mBJ gives chalcopyrite CdGeP₂ (space group No. 122) a computed largest energy gap near the Fermi level of 1.771 eV and a computed ε(lowest unoccupied) − ε(highest occupied) of 1.771 eV. As measured, it has a band gap of 1.72 eV (chalcopyrite).

PBEsol gives the (0001) surface of hexagonal close-packed Ni (8.0-Å-thick slab) a vacuum work function of 5.25 eV. In the lab, Ni (Fm-3m) shows a work function of 5.04 eV.

HSE06 gives a two-dimensional crystal of W₂MoS₆ an E_vac − E_VBM of 6.26 eV.

LDA predicts that P substituting for S in In2S3 (space group R-3c) (1 in 18) has a net magnetic moment of the simulation cell (spin only) of 0.998 μB and a highest spin moment of any atom of 0.434 μB.

rev-vdW-DF2 gives a two-dimensional crystal of gamma-GaSe (2 layers thick) a computed band-gap energy of 1.36 eV. Experimentally, GaSe (R3m) has a band gap of 3.0 eV (film, doped, 2 layers, 77 K, Scanning tunnelling spectroscopy).

PBE predicts that a neutral Cl vacancy defect in rock-salt AgCl (space group No. 225) (32-atom supercell, Ag-rich conditions) has an E_f of 0.65 eV.

PBEsol predicts that the (1 1 0) surface of Pt (9.7-Å-thick slab) has a mean NN distance of 2.671 Å, a geometric slab thickness excluding atomic radii of 8.018 Å and a shortest interatomic contact of 2.656 Å.

PBE predicts that a neutral P vacancy in In3AlP3As (space group R3m) (32-atom cell, from the pure elements) has an E_f of 2.67 eV.

LDA predicts that trigonal Sn₂SSeTe₂ (space group No. 156) has an E_form of -0.21 eV/atom.

r²SCAN gives Pt substituting for Ag (site 2 of 4) in AgAlTe2 (space group Pm) (1 in 8) a density of states within about 0.4 eV of the Fermi energy of 0.422 states/eV per atom.

PBEsol gives Cu substituting for Ni in CoPt2NiSi4 (space group Pm) (1 in 4) a density of states within about 0.4 eV of the Fermi energy of 0.265 states/eV per atom.

PBE predicts that monoclinic Si₃Ge (space group No. 9) (remark: doubtful) has a density of states within about 0.2 eV of the Fermi energy of 0.107 states/eV per atom.

PBEsol predicts that the (1 1 0) surface of tetragonal MoWSi₄ (space group No. 123) (6.8-Å-thick slab) has a density of states within about 0.2 eV of the Fermi energy of 0.664 states/eV per atom.

PBE predicts that rhombohedral Ga₂NP (space group No. 160) has an E_form of -0.18 eV/atom.

rigid-ion Morse (force field) predicts that ZrO2 (space group P42/nmc) (remark: doubtful) has a cell volume per atom of 11.0 A^3/atom. Experimentally, it has a volume of 11.16 Å³/atom (diffraction).

LDA predicts that cubic Ti₂SrBaO₆ (space group No. 225) has a cell volume per atom of 11.9 A^3/atom.